Simulation summary

Formula	Space group	Case	Theory	Debye temperature (elastic) [K]	observed
trigonal ZrSiC2	P3m1, no. 156	-	DFT-PBEsol	481.5	-
hexagonal BaAlSi	P-6m2, no. 187	cell parameters taken from BaAlGe	DFT-PBEsol	336.7	-
MgZn2Se2Te	P3m1	-	DFT-PBEsol	231.8	-
tetragonal TiInN2	P4/nmm, no. 129	2/2 superlattice	DFT-PBEsol	634.5	-
tetragonal Pt2Si	I4/mmm, no. 139	at 7.5 gigapascals	DFT-PBEsol	299.6	-
tetragonal In4P3As	P-4m2, no. 115	-	DFT-PBEsol	278.8	-
tetragonal Mg2HgSeTe2	I-4m2, no. 119	-	DFT-PBEsol	170.3	-
AgAl	P-6m2	-	DFT-PBEsol	302.6	-
NiAs-type NiTe	P6_3/mmc, no. 194	-	DFT-PBEsol	270.5	-
hexagonal close-packed Y	-	-	DFT-PBEsol	249.5	Debye temperature = 248 K (calorimetric)
CsCl-type CaPd	Pm-3m	-	DFT-r2SCAN	235.7	-
tetragonal Ga2AlAs3	I-4m2, no. 119	-	PET-OMAD-S (machine-learned potential)	325.1	-
tetragonal Na2ICl	P4/mmm, no. 123	-	DFT-PBEsol	204.0	-
tetragonal TiSiC2	P-4m2, no. 115	-	DFT-PBEsol	592.3	-
InBN2	P-4m2	-	DFT-PBEsol	648.9	-
IrCu	P4/mmm	-	DFT-PBE	301.4	-
cubic TiSiO4	F-43m, no. 216	-	LAK	517.9	-
hexagonal NbAs	P-6m2, no. 187	-	DFT-PBEsol	465.1	NbAs (Weyl semimetal phase, I41md): Debye temperature = 450 K (single crystal, calorimetric, thermal relaxation calorimetry)
trigonal Al2Cu	P-3m1, no. 164	-	DFT-PBEsol	480.2	Al2Cu (I4/mcm): Debye temperature = 402 K (single crystal, from elastic constants, pulse-echo-overlap elastic constants at 4.2 K)
tetragonal GaBP2	P-4m2, no. 115	-	DFT-PBEsol	617.8	-
tetragonal HfTiN2	P4/nmm, no. 129	2/2 superlattice	DFT-PBEsol	625.8	-
RhCuAl2	P4/mmm	-	DFT-PBEsol	455.6	-
monoclinic ScAl3N4	Cm, no. 8	-	DFT-PBEsol	730.5	-
Hf2CN	P4/mmm	-	DFT (LDA)	571.3	-
tetragonal Zn3STe2	I-4m2, no. 119	-	DFT-PBE	243.1	-
Cu3Au-type NbIr3	-	-	DFT-r2SCAN	459.4	-
orthorhombic HfBe	Cmmm, no. 65	-	PET-OMAD-S (machine-learned potential)	362.9	-
tetragonal B2NAs	P-4m2, no. 115	biaxial ε∥ = -2%, (001) plane	DFT-PBEsol	948.2	-
rhombohedral AgTaO3	R-3c, no. 167	-	PET-OMAD-S (machine-learned potential)	407.4	-
Li4SeS	R-3m	1 + 1 superlattice	DFT-PBEsol	460.5	-
Ag2BrCl	P4/mmm	-	DFT-PBE	138.5	-
Mg3Be	P63/mmc	-	DFT-PBEsol	466.3	-